{"formula": "Co4Hf2Si3Ge", "sg": "Amm2", "xc": "PET-OMat-S (machine-learned potential)", "lowest zone-center optical phonon frequency (negative if imaginary) [cm-1]": 84.64}
{"formula": "magnesium germanide (Mg2Ge3)", "sg": "C2/m", "xc": "HSE12s", "average DOS within approximately ±0.2 eV of the Fermi level [states/eV per atom]": 0.312}
{"formula": "Sc5Sb4Se", "sg": "I4/m", "xc": "DFT-HSE06", "average DOS within approximately ±0.2 eV of the Fermi level [states/eV per atom]": 0.205}
{"formula": "AgZn2GaO4", "sg": "I-42m", "case": "at 8 GPa", "xc": "DFT-PBEsol", "mean atomic volume [Å³ per atom]": 11.9}
{"formula": "hafnium zirconium niobium oxide (Hf2ZrNbO8)", "sg": "C2/m", "xc": "DFT-r2SCAN", "calculated band-gap energy [eV]": 0.00}
{"formula": "Mn2Co5Si", "sg": "Pbam", "xc": "vdW-DF2", "remark": "doubtful: it includes the strain energy of another functional's geometry", "formation energy [eV/atom]": -0.02}
{"formula": "intermetallic Co7AgCuSn3", "sg": "Imm2", "xc": "HISS", "net spin moment [μB per atom]": 1.05}
{"formula": "zirconium nickel silicide (ZrNi3Si2)", "sg": "C2/m", "xc": "r2SCAN-L", "average DOS within approximately ±0.4 eV of the Fermi level [states/eV per atom]": 0.577}
{"formula": "Zn2Pb2SeTe3", "sg": "P-4m2", "case": "on the lattice of Cd2Zn2SeTe3", "xc": "DFT-HSE06", "calculated band-gap energy [eV]": 0.38}
{"formula": "RhSn2", "sg": "I4/mcm", "case": "+2% biaxial strain in the (001) plane", "xc": "LAK", "remark": "doubtful", "elastic strain energy [meV/atom]": 9.372}
{"formula": "Cu3Ag", "sg": "P63/mmc", "xc": "MACE-MPA-0 (machine-learned potential)", "remark": "without LO-TO splitting", "highest phonon wavenumber at q = 0 (without LO–TO splitting) [cm-1]": 208}
{"formula": "intermetallic FePt2Ni", "sg": "P2/m", "xc": "PBEsol+DMFT", "calculated band-gap energy [eV]": 0.00}
{"formula": "tungsten oxide (WO3)", "sg": "P4/nmm", "case": "+6.75% shear strain between [100] and [001]", "measured": "unstrained WO3 (P21/c): electron mass 0.9 m_e (298 K, approximate value)", "xc": "GLLB-SC", "remark": "doubtful", "electron band mass [m₀]": 0.37}
{"formula": "scandium tungsten oxide (Sc6WO12)", "sg": "R-3", "case": "at 3 GPa", "xc": "M11", "calculated band-gap energy [eV]": 10.18}
{"formula": "intermetallic Ni2CoAl3", "sg": "P3m1", "xc": "DFT-HSE06", "mean atomic volume [Å³ per atom]": 13.0}
{"formula": "Ga4Ni3CoIr4Fe2Ti2", "sg": "Fmm2", "xc": "DFT-r2SCAN", "average DOS within approximately ±0.4 eV of the Fermi level [states/eV per atom]": 0.452, "spin polarization ratio near the Fermi energy [%]": -4.28, "largest local spin magnetic moment μ_spin [μB]": 2.943}
{"formula": "Au9In4", "sg": "P-43m", "case": "-1.5% biaxial strain in the (001) plane", "xc": "DFT-PBEsol", "average DOS within approximately ±0.4 eV of the Fermi level [states/eV per atom]": 0.215, "elastic strain energy [meV/atom]": 4.342, "⟨σ∥⟩ (tension positive) [GPa]": -2.346}
{"formula": "intermetallic SrPtAg4", "sg": "P-6m2", "xc": "SevenNet-l3i5 (machine-learned potential)", "mean atomic volume [Å³ per atom]": 21.5}
{"formula": "potassium silver carbide (KAgC2)", "sg": "P42/mmc", "xc": "DFT-PBEsol", "remark": "doubtful: two programs disagree under PBEsol", "harmonic average of the effective mass of holes over crystal directions [m₀]": 1.826}
{"formula": "aluminum silicide (Al6Si5)", "sg": "R-3c", "case": "+1% uniaxial strain along [0001]", "xc": "MVS", "electron band mass [m₀]": 0.51}
{"formula": "Ga3InAsSb3", "sg": "Amm2", "xc": "DFT-HSE06", "remark": "doubtful", "589 nm extinction coefficient": 1.026}
{"formula": "intermetallic ZrTa2Fe3", "sg": "P4/mmm", "xc": "MN15-L", "remark": "doubtful", "calculated band-gap energy [eV]": 0.00}
{"formula": "cobalt nickel germanide (Co5NiGe4)", "sg": "Pm", "xc": "DFT-PBEsol", "net spin moment [μB per atom]": 0.21}
{"formula": "Cu2GeSe3", "sg": "Cc", "case": "-0.5% uniaxial strain along [100]", "measured": "Cu2GeSe3 (Cc): a = 6.77, b = 11.862, c = 6.771 Å (single crystal, 293 K, single-crystal X-ray diffraction, on the paper's own axes); unstrained Cu2GeSe3 (tetragonal): density 5.57 g/cm³ (300 K)", "xc": "DFT-PBEsol", "a-axis lattice constant [Å]": 6.724, "b [Å]": 11.79, "c-axis length [Å]": 6.804, "density [g/cc]": 5.691, "mean nearest-neighbor separation [Å]": 2.375, "shortest Se nearest-neighbour distance [Å]": 2.370}